Simulation summary

KNbO3 (Pm-3m), -2% biaxial strain in the (001) plane by DFT (PBEsol) => theoretical E$_g$ 1.5 eV
PZT 50/50 (#160), +1.6% equibiaxial strain in (0001), other strain components zero by DFT-LDA => theoretical E$_g$ 2.6 eV
Ga$_2$SeTe (#187), -1% axial strain in the [11-20] direction by PBEsol+D3(BJ) => theoretical E$_g$ 0.2 eV; vs observed: GaTe0.5Se0.5 (alloy, monoclinic, C2/m): band gap = 1.8 eV (nanostructure, photoluminescence)
Li$_2$NbO$_6$Ta (#38), (100) plane strained biaxially by +4.5% by DFT (PBE) => theoretical E$_g$ 3.5 eV
MgO$_2$Zn (#156) by HSE06@PBE => theoretical E$_g$ 3.2 eV; vs observed: Mg0.5Zn0.5O (alloy): band gap = 4.5 eV (film, metastable solid solution)
Ag$_3$Br$_6$Y (#225), in the unit cell of Na$_3$YBr$_6$ by HSE06@PBE => theoretical E$_g$ 1.7 eV
niobium phosphide (#194), relaxed from the NiAs structure type by HSE06 hybrid DFT => theoretical E$_g$ 0.0 eV; vs observed: NbP (I41md): band gap = 0 eV (a metal, no gap)
Al$_5$CuNiPt$_2$ (#156), at a pressure of 3 GPa by PW91 => theoretical E$_g$ 0.0 eV